First-principles data

According to r²SCAN, SrEuAs₂ (P6₃/mmc, no. 194) has a maximum local moment m_max of 6.76 Bohr magnetons, a net magnetization of 0.00 T, an absolute spin polarisation at the Fermi level of 0.0 % and an energy of the lowest non-ferromagnetic order relative to the ferromagnetic state of -6 meV per magnetic atom.
At the r²SCAN level, RuTaO4 (Cmmm) shows a formation energy of -2.14 eV/atom.
At the GGA-PBE level, La2OS (R-3m) shows a formation energy of -2.44 eV/atom.
According to r2SCAN+rVV10, ReIrSi₂ (P2₁, no. 4) has a volumetric mass density of 13.29 g/cm^3, an energy above the lowest-energy combination of other phases of 101 meV per atom and an E_coh per atom of 6.74 eV/atom.
At the GGA-PBE level, K₂CoS₂ (Ibam, no. 72) shows a volumetric mass density of 2.58 g/cm^3, an energy above the lowest-energy combination of other phases of 39 meV per atom and an E_coh per atom of 3.39 eV/atom.
According to r²SCAN, K₄V₂O₇ (C2/m, no. 12) has a volumetric mass density of 2.51 g/cm^3, an energy above the lowest-energy combination of other phases of 89 meV per atom and an E_coh per atom of 4.89 eV/atom.
According to r2SCAN+D4, AlMoO4(IO3) (P3) has a net magnetic moment μ of 0.00 μB per atom.
According to r²SCAN, Li₂SrCdAs₂ (Pmc2₁, no. 26) has a cell volume per atom of 22.1 Å³ per atom.
According to r2SCAN+rVV10, MnNiPbBi (P3m1) has a net magnetic moment μ of 0.00 μB per atom.
According to r2SCAN+rVV10, Ba₂BiTaN₂ (P2₁/m, no. 11) (ISPIN = 1) has a formation energy of -1.16 eV/atom.
According to r2SCAN+rVV10, Se₃I₂Br₂ (C2/m, no. 12) has a net magnetic moment μ of 0.00 μB per atom.
According to optB86b-vdW, LiHS·H₂O (Cmc2₁, no. 36) has a net magnetic moment μ of 0.00 μB per atom.
At the r²SCAN level, FeRh₂As (I4/mmm, no. 139) shows a volumetric mass density of 10.15 g/cm^3, an energy above the lowest-energy combination of other phases of 211 meV per atom, an E_coh per atom of 4.80 eV/atom and a density of states at the Fermi level of 0.68 per eV per atom.
At the r2SCAN+rVV10 level, LiLuHgTe3 (R3m) shows a net magnetic moment μ of 0.00 μB per atom.
At the HSE level, CuFeF₅ (P1̄, no. 2) shows a computed min. direct gap of 4.55 eV.
At the GGA-PBE level, GdNi₃Sn₂ (P6/mmm, no. 191) shows a maximum local moment m_max of 6.99 Bohr magnetons, a net magnetization of 0.79 T, an absolute spin polarisation at the Fermi level of 4 % and an energy of the lowest non-ferromagnetic order relative to the ferromagnetic state of 1 meV per magnetic atom.
At the r²SCAN level, ZrO₂ (P4₂/nmc, no. 137) shows a static relative permittivity of 55.9. Experiment gives it a static permittivity of 26 (tetragonal, ceramic, 298 K, at 100 kHz).
At the GGA-PBEsol level, YNi₂Ge₂ (I4/mmm, no. 139) (compare: unasked) shows a GGA-PBEsol bandgap Eg of 0.00 eV.
According to GGA-PBE, PbF₂ (I4/mmm, no. 139) has a net magnetic moment μ of 0.00 μB per atom.
According to r²SCAN, SrRh₂Ge₂ (P4/nmm, no. 129) has a cell volume per atom of 18.7 Å³ per atom.
According to r²SCAN, Mg2CoH7 (Fm-3m) has a computed band gap Eg of 1.55 eV.
At the GGA-PBE level, BaCdPb (Pnma, no. 62) shows a computed band gap Eg of 0.00 eV.
At the r²SCAN level, ReFeAl4 (F222) shows a formation energy of -0.27 eV/atom.
According to GGA-PBE, NaAlI4 (F222) has a cell volume per atom of 90.7 Å³ per atom. Experimentally, NaAlI4 (Pnma) has a volume of 41.29 Å³/atom (diffraction).